Calculated properties

- BiAuPI (R3m): PET-OMat-S (machine-learned potential) (remark: doubtful: it relaxed to a cell whose proportions differ from the given one's by over 8%) volume per atom 31.7 Å³/atom
- AlSc7N8 (Fmm2): r²SCAN volume per atom 13.0 Å³/atom
- chalcopyrite SnCdSb2, +0.75% biaxial strain parallel to (001): optB88-vdW volume per atom 37.1 Å³/atom
- In2Ga3AlSb6 (P3m1): PET-MAD-S 1.6 (machine-learned potential) volume per atom 31.0 Å³/atom
- AlScGa6N8 (C2/m): PET-OMat-S (machine-learned potential) volume per atom 9.9 Å³/atom
- Al2LuLaO6 (I-42m), uniaxial strain ε = +2.4% along [001]: PET-OMAD-S (machine-learned potential) volume per atom 10.6 Å³/atom
- SnSi4C2Ge3 (Cm), +2% biaxial strain parallel to (001): MACE-MPA-0 (machine-learned potential) volume per atom 18.1 Å³/atom
- Al3Cu2Ru5 (P2/m): GGA-PBEsol volume per atom 12.9 Å³/atom
- tetragonal PbTiO3 (P4mm): PBE+U volume per atom 13.9 Å³/atom; vs experiment: volume 12.63 Å³/atom (diffraction)
- hexagonal GeSb2Te4: DFT-LDA volume per atom 28.7 Å³/atom
- Si4CSn3 (Pm), uniaxial strain ε = +2.4% along [100]: r²SCAN volume per atom 22.2 Å³/atom
- NbWS4 (Cm), -4.5% uniaxial strain along [010]: rev-vdW-DF2 volume per atom 17.8 Å³/atom
- Ti2HfSiO8 (Pmm2): GGA-PBEsol volume per atom 11.4 Å³/atom
- SnGeO4 (Imm2): GGA-PBE volume per atom 11.2 Å³/atom
- Al3YLa2O9 (P4/mmm): GGA-PBE volume per atom 10.8 Å³/atom
- Zn2CdMgO4 (Pm): GGA-PBEsol volume per atom 12.9 Å³/atom
- PdHgSi2 (Cmcm): PET-OMat-S (machine-learned potential) volume per atom 17.9 Å³/atom
- ZrHf3N4 (Imm2): r²SCAN volume per atom 11.6 Å³/atom
- calcite-type TiBO3: GGA-PBEsol volume per atom 9.2 Å³/atom; vs experiment: volume 9.42 Å³/atom (diffraction)
- Pb2CGe (R3m): GGA-PBEsol volume per atom 24.7 Å³/atom
- K5Cl4I (R-3m), under an applied pressure of 4 GPa: vdW-DF-cx volume per atom 28.5 Å³/atom
- Ti2PdZn (P4/mmm): GGA-PBE volume per atom 15.8 Å³/atom
- AlInAsCl (R3m): optB88-vdW volume per atom 29.6 Å³/atom
- orthorhombic ZnSiN2 (Pna21), at 20 GPa: r²SCAN volume per atom 9.5 Å³/atom
- GaInSb2 (P3m1), -2% biaxial strain parallel to (0001): GGA-PBEsol volume per atom 30.4 Å³/atom
- Ag2Ni3SbO8 (R-3m), at 8 GPa: GGA-PBEsol volume per atom 10.8 Å³/atom
- A15 V3Ge (Pm-3n): r²SCAN volume per atom 13.3 Å³/atom; vs experiment: volume 13.48 Å³/atom (diffraction)
- Pb3Y (Pm-3m), under an applied pressure of 10 GPa: GGA-PBEsol volume per atom 24.3 Å³/atom; vs experiment: Pb3Y (Pm-3m) at ambient pressure: volume 27.89 Å³/atom (diffraction)
- Ca2TiSnO6 (P4/mmm): BLYP+U volume per atom 13.0 Å³/atom
- Sb2STe2 (P3m1), -1.2% biaxial strain parallel to (0001): PET-MAD-S 1.6+D3(BJ) (machine-learned potential) volume per atom 29.3 Å³/atom
- Sc3BiO6 (R3): BLYP volume per atom 13.5 Å³/atom
- TiGeO4 (P21/c): rigid-ion Morse (force field) volume per atom 9.9 Å³/atom